Calculated properties

When TaNbSi3C5 (P3m1) is calculated with vdW-DF2, the N(E) within ~0.4 eV of E_F is 0.345 states/eV per atom. When Pt3Sn4 intermetallic (C2/m) is calculated with PET-OMat-S (machine-learned potential), the heat of formation is -0.5 eV atom⁻¹. Experimentally, K2NiF6 (Fm-3m) has a formation enthalpy of -1963 kJ/mol (at 298 K, by solution calorimetry). We ran DFT-LDA on K2NiF6 (Fm-3m) (remark: doubtful: it includes the strain energy of another functional's geometry) and found that its heat of formation is -2.4 eV atom⁻¹. We ran DFT-LDA on Ge5Se3S3 (Cm) (remark: doubtful: it includes the strain energy of another functional's geometry) and found that its heat of formation is -0.3 eV atom⁻¹. We ran SevenNet-0 (machine-learned potential) on Hg substituting for Cd in Cu2CdSnTe4 (I-42m) (1 in 4) and found that its substitutional energy is 0.5 eV. When the neutral point defect V_{Zn} (site 3 of 4) in Mg3Zn8Sn intermetallic (P3m1) (36-atom supercell) is calculated with vdW-DF3-opt1, the N(E) within ~0.4 eV of E_F is 0.326 states/eV per atom. We ran r2SCAN meta-GGA on the neutral point defect V_{Ba} (next to 5 F and 4 O) in Ba2CrO3F (P4/nmm) (28-atom supercell) and found that its mean outward relaxation of the nearest neighbours around the defect is 0.045 angstrom and its maximum host-atom displacement Δr_max is 0.321 angstrom. When the neutral point defect O_{i} in MoPd2Au2 intermetallic (P-3m1) (35-atom supercell) is calculated with TM, the N(E) within ~0.4 eV of E_F is 0.691 states/eV per atom. When the point defect Sb_{Te} (next to 4 Zn) in Mg2Zn4Se3Te3 (Cm) (substitution level 1/9) is calculated with HSE06 hybrid DFT, the computed largest spacing between adjacent energy levels near the Fermi level is 1.605 eV and the computed occupied-unoccupied gap is 0.000 eV. When K substituting for Ta in Ta2Si (I4/mcm) (1 in 16) is calculated with r2SCAN meta-GGA, the length of lattice vector a is 6.212 angstrom, the c-axis length is 5.089 angstrom, the average distance from the dopant site to its 15 nearest neighbors is 3.094 angstrom and the relative change in volume per atom is 2.209 %. When a neutral Sc-on-La antisite in LaScAl2 (Fm-3m) (64-atom cell, from the pure elements) is calculated with GGA-PBEsol, the ΔE_f is 0.0 eV. We ran r2SCAN meta-GGA on ordered SrAs1.5P1.5 (Cm) and found that its R at 589 nm is 34.88 %, its refractive index n (λ = 589 nm) is 3.735, its extinction coefficient at 589 nm is 0.723, its refractive index n (λ = 193 nm) is 1.734 and its extinction coefficient at 193 nm is 2.318. We ran r2SCAN meta-GGA on the point defect Se_{Sb} (site 2 of 8) in ordered In0.75Al0.25Sb (R3m) (12.5% Se doping) and found that its computed occupied-unoccupied gap is 0.000 eV. When a neutral As vacancy (site 3 of 3) in Al7P3As3Sb (Imm2) (28-atom cell) is calculated with r²SCAN+rVV10 (remark: doubtful), the total spin moment per cell is 0.500 Bohr magnetons and the largest atomic spin magnetic moment is 0.042 Bohr magnetons. We ran r²SCAN-L on the neutral point defect V_{O} (site 1 of 2) in rubidium palladium platinum oxide Rb2PdPtO4 (Pm) (32-atom supercell) (remark: doubtful: the average over energy may be far from the value at the Fermi level itself, and can even change the other way) and found that its N(E) within ~0.4 eV of E_F is 0.726 states/eV per atom. We ran HSE06 hybrid DFT on the neutral point defect Ti_{Nb} in hafnium niobium titanium carbide HfNbTi3C5 (R3m) (40-site supercell, all Δμ = 0 relative to the elemental phases) (remark: doubtful: it includes the strain energy of another functional's geometry) and found that its ΔE_f is -0.6 eV.